Within DFT-LDA, ε-gallium telluride is found to have a computed lowest direct band-gap energy E_dir of 0.272 eV. Experimentally, GaTe (P63/mmc) has a smallest direct gap of 1.45 eV (film, optical transmission).